DFT (PBEsol) run on SrZrCu₁₀ (Pmmm, #47), V_Cu⁰ center (site 2 of 5), 24-atom cell, from the pure elements finished: E_f = 1.1 eV
DFT (r2SCAN) run on SrLaAsS (R3m) finished: formation enthalpy = -2.1 eV/atom
r2SCAN+rVV10 run on Fe6IrGa (R-3m), neutral Fe vacancy (next to 4 Fe, 3 Ga and 1 Ir), 32-atom cell finished: mean density of states in a window of roughly ±0.4 eV centred on E_F = 0.487 states/eV per atom, spin polarization near the Fermi level = -24.22 %, net μ_spin per cell = 66.04 μB, maximum local spin moment = 3.011 μB
DFT (r2SCAN) run on D022 WNi₃, V_W⁰ center, 36-atom cell, W-rich finished: E_f = 1.3 eV
DFT (PBEsol) run on Rb2KTeH (P4/mmm) finished: calculated widest DOS gap near the Fermi level E_F = 2.360 eV, calculated occupied-unoccupied gap = 2.360 eV
DFT (PBEsol) run on ordered In₀.₅Al₀.₅Se (C2/c, #15), (100) slab, 12.0 Å film finished: ionization potential (IP) = 5.2 eV
hybrid DFT (HSE06) run on Ni₂AlO₄ (I4₁/amd, #141), Zn_Al center, 1 in 4 finished: spin polarization near the Fermi level = 100 %, net μ_spin per cell = 11 μB
DFT (PBEsol) run on Ba3Sr2Pd (Immm) finished: formation enthalpy = -0.2 eV/atom
DFT (r2SCAN) run on UCu₂Si₂ (I4/mmm, #139) finished: magnetization M = 0.5 μ_B/atom [observed: saturation moment per atom = 0.35 μB (single crystal, 2 K, magnetisation)]
DFT (r2SCAN) run on SiSb₄Te₇ (P3̄m1, #164), In_Si center, 1 in 4 (remark: doubtful: it includes the strain energy of another functional's geometry) finished: substitution energy E_sub = -1.1 eV
DFT (r2SCAN) run on NbWMn4 (F-43m) finished: a-axis lattice constant = 6.814 Å
DFT (PBEsol) run on GdFeC₂ (Amm2, #38), (010) slab, 13.5 Å film (remark: doubtful) finished: magnetization M = 1.8 μ_B/atom
hybrid DFT (HSE06) run on FrVTe₂ (C2/c, #15) finished: formation enthalpy = -0.9 eV/atom
DFT (r2SCAN) run on Mg2NiAg (Fm-3m), neutral Mg vacancy, 32-atom cell, from the pure elements finished: E_f = 2.1 eV
HISS run on MAX-phase Ti₂AlN, Cl_N center, 1 in 8 finished: mean density of states in a window of roughly ±0.4 eV centred on E_F = 0.334 states/eV per atom
SevenNet-0 (machine-learned potential) run on Ni₂Ag₂In₅Bi (P3m1, #156) finished: mean atomic volume = 22 Å³/atom